DFT results

crystal, symmetry, expt., method, cell volume per atom [A^3/atom]
RhPd3Pt4, Immm, -, DFT (r2SCAN), 15.1
wurtzite lanthanum mononitride, -, LaN (Fm-3m): volume 18.50 Å³/atom (diffraction), DFT (r2SCAN), 21.9
Mn, P4132, volume 12.59 Å³/atom (diffraction), DFT (r2SCAN), 14.3
Cs4CaBr6, R-3c, -, r2SCAN+rVV10, 41.1
La3CeO4Se3, Amm2, -, DFT (r2SCAN), 21.0
LaBS3, C2/m, -, DFT (r2SCAN), 19.7
Ti8C2N, C2/m, -, DFT (r2SCAN), 13.9
InSn3Bi, Pnma, -, r2SCAN+rVV10, 28.8
CaCoF5, Cm, -, r2SCAN+U, 13.3
IrIn2, I4/mcm, -, DFT (r2SCAN), 20.1
Y3Ni4Zn2, C2/m, -, DFT (r2SCAN), 17.5
LaRhIrO6, P-31c, -, DFT (r2SCAN), 13.5
BiIn3Br6, P21/c, -, r2SCAN+rVV10, 34.1
Zr3NiAl2N, Fd-3m, -, DFT (r2SCAN), 15.5
MnAu14In, Amm2, -, DFT (r2SCAN), 17.7
ordered Ba0.75Sr0.25C2O4, P1, -, DFT (r2SCAN), 14.7